DFT results

Within r²SCAN, Fe5HfS8 (R-3m) is found to have a magnetic moment of 0.1 μB/atom. Within BEEF-vdW, CrB-type SrSi (compare: elements) is found to have a formation energy in BEEF-vdW of -0.462 eV per atom and a spread of the formation energy over BEEF-vdW's ensemble of 0.087 eV per atom. In experiments on it, the formation enthalpy is -103.4 kJ/mol, or -0.5358 eV/atom (powder, 298 K, Knudsen effusion mass spectrometry and weight loss). PaUO5 (Pmma) was studied in r²SCAN+rVV10, where its magnetic moment equals 0.0 μB/atom. Within PBE, ScCrC2 (Pmmn) is found to have a density of 4.89 g/cm³, an energy above competing phases of 35 meV/atom, a cohesive energy of 6.31 eV/atom and a states at Fermi level of 0.31 per eV per atom. LiAgCrO4 (Cmcm) was studied in r²SCAN, where its volume equals 12 Å³/atom. Within r²SCAN, MgAc2ZrO6 (R-3) is found to have an energy to give off O2 of 11.78 eV per molecule and a mass that the first step gives off as O2 of 8.2 %. Within r²SCAN, cubic BaZrO3 is found to have an electronic permittivity by r2SCAN of 4.48. When it is measured, the electronic permittivity is 4. Within r²SCAN, Prussian blue analogue K2NiFe(CN)6 (remark: the magnetic order is undecided) is found to have a largest atomic moment of 1.68 μB, a magnetisation of 0.09 T and a lead of parallel spins over the best other order of 0.0 meV per magnetic atom. SrBeI4 (P4/nbm) was studied in r²SCAN+rVV10, where its formation energy equals -1.3 eV/atom. WOCl4 (I4) was studied in r²SCAN+rVV10, where its volume equals 23 Å³/atom. As measured, it has a volume of 23.94 Å³/atom (diffraction). Within r²SCAN, Ce4ZrO10 (R-3m) is found to have a bulk modulus of 200 GPa. Within r²SCAN, CaPb2TeO6 (P21/c) is found to have a formation energy of -1.7 eV/atom.